crystal, symmetry, system, method, remark, volume [Å³/atom], experimental value
NiRu2Ca3O9, "Cmcm, no. 63", -, PBE+U, -, 12.0, -
PdCo3Si4, "R3, no. 146", uniaxial strain ∥ [0001]: +1.5%, DFT-PBE, -, 11.8, -
Mn2NCl, P3m1, spins ferromagnetic, DFT-PBE, doubtful, 13.4, -
SnIn, "P6_3/mmc, no. 194", -, AM05, -, 28.7, -
AlIn2Sb3, "C222_1, no. 20", -, PET-OMat-S (machine-learned potential), -, 34.2, -
La2ZnTiO6 (lanthanum zinc titanate), "Fm-3m, no. 225", -, SevenNet-l3i5 (machine-learned potential), -, 12.4, La2ZnTiO6 (P21/c): volume 12.33 Å³/atom (diffraction)
Ga4PAsSb2, "P1, no. 1", uniaxial strain ∥ [100]: +2.25%, DFT-PBE, -, 26.3, -
monoclinic lanthanum tantalate, -, -, DFT-PBEsol, -, 13.4, volume 13.63 Å³/atom (diffraction)
tetragonal ZrOS, P4/nmm, +2% uniaxial strain along [110], DFT-PBEsol, -, 13.6, unstrained ZrOS (P213): volume 15.40 Å³/atom (diffraction)
Ga2Si2O7, "Fd-3m, no. 227", external pressure of 6 GPa, CHGNet 0.3.0 (machine-learned potential), -, 8.6, -
InGaNAs, Pmm2, -3% biaxial strain in the (100) plane, DFT-PBEsol, -, 18.2, -
Al10CoMo, "R-3, no. 148", -, DFT-PBEsol, -, 14.8, -
PbZrO2Se, P4mm, +1% biaxial strain in the (100) plane, PET-OMAD-S (machine-learned potential), -, 19.4, -
GeSi3, "R-3m, no. 166", -, MACE-MPA-0 (machine-learned potential), -, 21.1, -
Cr3P, "I-4, no. 82", "(001) biaxial strain, ε = +1%", DFT-PBE, doubtful, 11.7, -
ZnCd2MgO4, "Pm, no. 6", -, DFT-r2SCAN, -, 14.0, -
BaSrF4, P4/mmm, -1% biaxial strain in the (100) plane, DFT-PBE, -, 18.4, -
SnMo3Te8, "Pmm2, no. 25", -, rev-vdW-DF2, -, 27.2, -
Hf3S4Se2, P-3m1, -, DFT (LDA), -, 21.5, -
Cs3LaI3Br3, R3m, at 1 GPa, PET-OMAD-S (machine-learned potential), -, 47.3, -
Be2C (beryllium carbide), "Fm-3m, no. 225", -, DFT (LDA), -, 6.5, volume 6.77 Å³/atom (diffraction)
AlScLa2O6, "P4/mmm, no. 123", -, MACE-MPA-0 (machine-learned potential), -, 12.3, -
Ti2MoN3, P-3m1, -, DFT-PBEsol, -, 9.5, -
Zn2MgO3, "Cm, no. 8", -, DFT-PBE, -, 12.3, -
BiBa2SbO6, "R-3, no. 148", -, MACE-MPA-0 (machine-learned potential), -, 16.3, volume 15.66 Å³/atom (diffraction)
Co3Pr2Ge5, "Ibam, no. 72", -, DFT-PBE, -, 17.4, -
alpha-GeTe, R3m, -1.6% biaxial strain in the (11-20) plane, DFT-r2SCAN, -, 27.0, unstrained GeTe (Fm-3m): volume 26.81 Å³/atom (diffraction)
Te, Pm-3m, -, DFT-PBE, -, 33.4, Te (P3121): volume 34.00 Å³/atom (diffraction)
CSi3, P-4m2, -, DFT-PBEsol, -, 14.6, -
CoAgCaAs2, "I-4m2, no. 119", "(110) biaxial strain, ε = -0.75%", PET-OMat-S (machine-learned potential), not the ground state, 18.9, -
MoW3SSe7, "P3m1, no. 156", "(0001) biaxial strain, ε = +2%", GFN1-xTB (tight binding), -, 19.4, -
TaNb3S8, Cmmm, -, MACE-MPA-0 (machine-learned potential), -, 20.4, -